Calculated properties

Sc1 Si1 Te3 in R-3, no. 148
functional: SevenNet-0+D3(BJ) (machine-learned potential)
elastic constant C44: 7.24 GPa
Poisson's ratio (Hill average): 0.337

Nb1 Ru1 in Pm-3m, no. 221, lattice parameters set to VRu values
functional: r2SCAN+SOC
density of states within about 0.2 eV of the Fermi level: 1.113 states/eV per atom

TaPtGe in Pnma
functional: PET-OMat-S (machine-learned potential)
remark: without LO-TO splitting
highest zone-center phonon frequency: 274 cm-1

AuCuTe in Cmcm
functional: DFT (r2SCAN)
density: 9.378 g/cm³
mean distance to the nearest neighbour: 2.604 Å
lattice constant a: 4.205 Å
lattice constant b: 8.237 Å
lattice constant c: 7.937 Å
mean distance from the Te site to its 5 nearest neighbours: 2.607 Å

Cd1 H12 O9 Te1 in R3, no. 146
functional: DFT (PBEsol)
remark: doubtful
hole mass (harmonic mean over directions): 4.824 m_e

B4 Ni1 Pd7 in Cm, no. 8, -2.4% [001] uniaxial strain
functional: hybrid DFT (HSE06)
density of states within about 0.4 eV of the Fermi level: 0.210 states/eV per atom

O3 Pb1 Zr1 in R-3c, no. 167, shear strain of +3% between the [1-100] and [0001] directions
functional: DFT (PBEsol)
mean electron effective mass: 0.35 m_e

La3NbO7 in Pnma
functional: DFT (r2SCAN)
volume: 15.1 Å³/atom
experiment: volume = 14.94 Å³/atom (diffraction)

Pt2 Se10 Sn1 V2 in Cm, no. 8
functional: r2SCAN+D3(BJ)
density of states within about 0.4 eV of the Fermi level: 0.359 states/eV per atom
spin polarisation near the Fermi level: 50.51 %
largest spin moment on one atom: 1.592 μB

HoAl2 in Fd-3m
functional: DFT (PBEsol)
remark: not the ground state
lattice constant a: 7.766 Å
density: 6.210 g/cm³
mean distance to the nearest neighbour: 2.904 Å
shortest distance from Al to its first shell of neighbours: 2.746 Å
longest distance from Al to its first shell of neighbours: 2.746 Å
experiment: a = 7.813 Å (Cu2Mg type), density = 6.095 g/cm³ (X-ray density)

TiMnFe2Ir2Al2 in I-4
functional: PET-OMat-S (machine-learned potential)
bulk modulus: 178 GPa

Na2CuSbS4 in Amm2, -1.5% biaxial strain in the (001) plane
functional: MACE-MPA-0 (machine-learned potential)
remark: doubtful: it relaxed to a cell whose proportions differ from the given one's by over 8%
volume: 25.6 Å³/atom

Cd3 S1 Te2 in Imm2, no. 44, -3% biaxial strain parallel to (001)
functional: DFT (r2SCAN)
mean electron effective mass: 0.10 m_e

Ca1 Pb1 Te2 in P4/mmm, no. 123
functional: TASK
mean electron effective mass: 0.16 m_e

As2 Hg1 P2 Zn1 in C2, no. 5, ordered C2 structure with 83% unlike-atom pairs
functional: WC
remark: doubtful: it includes the strain energy of another functional's geometry
formation energy: -0.05 eV/atom

Cu3 S3 Ta1 Te1 in R3m, no. 160, +2% [1-100] uniaxial strain
functional: SCAN
remark: doubtful
mean electron effective mass: 1.11 m_e